First-principles data

Sr2MnO4, (001) slab, thickness ≈ 12 Å by LDA (remark: not the ground state) → maximum local spin moment 2.578 μB
moganite (silica) (space group No. 15), (001) facet, thickness t = 13.7 Å by SevenNet-0+D3(BJ) (machine-learned potential) → surface energy γ 2.22 J/m^2 [experiment: SiO2 (phase not stated): mean surface energy = 0.287 J/m²]
trigonal cadmium germanium nitride (CdGeN2) (space group No. 156) by PBEsol → mean atomic volume 13.4 Å³ per atom
orthorhombic InGaN2(010) (space group No. 26), thickness t = 11.7 Å by PBE (remark: doubtful: it includes the strain energy of another functional's geometry) → surface energy γ 1.47 J/m^2
orthorhombic HfVSi4(010) (space group No. 38), thickness t = 7.1 Å by r²SCAN → calculated bandgap 0.00 eV
tetragonal Si2SnGe (space group No. 115) by GFN1-xTB (tight binding) → Hill shear modulus 29.39 GPa, E_VRH 77.87 GPa, energy relative to the composition-weighted average of SiSn and SiGe in their F-43m forms -130.1 meV/atom, polycrystalline Poisson's ratio ν (Hill average) 0.325, longitudinal sound speed in the polycrystalline material 5.243 km/s, transverse wave speed cT in a polycrystalline solid 2.671 km/s
β-tungsten disilicide(0001), thickness t = 4.4 Å by revTPSS → E_vac − EF 4.31 eV [experiment: WSi2 (I4/mmm): work function = 4.62 eV]
ZrWC2 (space group R-3m), neutral O interstitial, 28-atom cell by PBEsol → density of states within about 0.4 eV of the Fermi energy 0.295 states/eV per atom
zinc blende boron phosphide(110) (space group No. 216), thickness t = 19.2 Å by HSE06 → calculated bandgap 1.12 eV [experiment: bulk BP (F-43m): band gap = 2.1 eV (indirect)]
alpha-InI3O9 by SevenNet-0+D3(BJ) (machine-learned potential) → mean atomic volume 16.0 Å³ per atom [experiment: volume = 15.97 Å³/atom (293 K, diffraction)]
trigonal TiSn2Se6 (space group No. 164), As replacing Se (site 3 of 3), 1 of 24 replaced by PBE+D3(BJ) (remark: doubtful: the moment doesn't fit the electron count, so bands are partly filled on this k-mesh) → total spin magnetic moment of the cell 0.787 μB, maximum local spin moment 0.145 μB
SnSSe (space group P3m1), neutral Sn vacancy (next to 6 Se), 24-atom cell, from the pure elements by PBE+D3 (remark: doubtful: it includes the strain energy of another functional's geometry) → E_form 2.56 eV
TiVO4 (space group Cmmm), (010) surface, 13.2 Å film by vdW-DF2 → density of states within about 0.2 eV of the Fermi energy 0.358 states/eV per atom, spin polarization near the Fermi level 100 %, maximum local spin moment 1.069 μB
monoclinic silicon carbide (SiC) (space group No. 12), P replacing Si (3-fold site), 1 of 36 replaced by r²SCAN → cell length a 10.10 Å, lattice parameter b 3.085 Å, c lattice constant 5.603 Å, ⟨dNN⟩ (dopant site, 3-fold coordination) 1.891 Å, relative change in mean atomic volume -0.414 %
trigonal HfZr2CN2 (space group No. 156), neutral H in an interstitial position, 24-atom supercell, elemental reference states by PBE → E_form 1.40 eV
rhombohedral SrSn2As2 (space group No. 166), neutral missing As atom, (0001) biaxial strain ε = +1.6%, 35-atom cell, relative to the pure elements by MACE-MPA-0 (machine-learned potential) → E_form 1.82 eV
rhombohedral In2Ga3As5(11-20) (space group No. 160), thickness t = 8.3 Å by PBEsol → surface energy γ 0.56 J/m^2
orthorhombic IrPtGe2(100) (space group No. 31), thickness t = 5.5 Å by LDA → average distance from each atom to its closest neighbor 2.433 Å, extent of the slab's atomic coordinates along the surface normal 3.650 Å, smallest interatomic separation 2.410 Å
Ti3PtSi4 (space group Pm), Zr substituting for Ti (site 3 of 3), 1 in 12 by LDA (remark: doubtful: it includes the strain energy of another functional's geometry) → substitution energy E_sub -0.03 eV
monoclinic PbCd4S5 (space group No. 12), neutral missing S atom (next to 4 Cd and 2 Pb), simulation box of 30 atoms by HSE06 → calculated largest spacing between adjacent energy levels near the Fermi level 0.612 eV, calculated highest occupied to lowest unoccupied eigenvalue gap 0.612 eV
211 MAX phase vanadium aluminum carbide, neutral missing vanadium atom, 32-atom supercell, elemental reference states by PBEsol → E_form 4.00 eV
orthorhombic zinc silicon nitride by PBE → cell length a 5.283 Å, lattice parameter b 6.310 Å, c lattice constant 5.072 Å, mass per unit volume 4.772 g/cm3, average distance from each atom to its closest neighbor 1.828 Å, smallest interatomic separation 1.748 Å [experiment: a = 5.246, b = 6.28, c = 5.022 Å (powder XRD, on the paper's own axes)]
ZrSe2 (space group P63/mmc), sheet, 1 layer by PBE+D3(BJ) → E_vac − E_CBM 5.51 eV [experiment: ZrSe2 (P-3m1): electron affinity = 5.02 eV ((001) face, photoemission threshold minus known band gap)]
orthorhombic Ta2VC3(010) (space group No. 71), thickness t = 10.9 Å by PBE (remark: doubtful: it includes the strain energy of another functional's geometry) → surface energy γ 1.48 J/m^2